Crystal, Space group, System, Method, Theoretical E_g [eV], experiment
Li₂GeWO₆, P4/m, with the lattice vectors of Li₂PbWO₆, PBE+U, 0.42, -
CrWB₄, P-6m2, -, DFT-PBE, 0.00, -
ordered Hf₀.₅Zr₀.₅O₂, Pmmn, -, HSE06@PBE, 6.26, -
CdZn3O4, Cm, "+2% uniaxial strain along [100], other dimensions held", HSE06@PBE, 1.82, "CdZn3O4 (alloy, P63mc): band gap 2.46 eV (film, near-band-edge luminescence)"
trigonal Te, P3221, +0.8% uniaxial strain along [11-20], PBE+D3(BJ), 0.00, unstrained Te (P3121): band gap 0.33 eV (298 K)
ScInO₃, R-3, -, mBJ, 5.06, -
CaCo₂Se₄, Fd-3m, -, DFT-PBEsol, 0.55, -
ordered Cd₀.₅Zn₀.₅S, P3m1, -, vdW-DF-C09, 1.35, -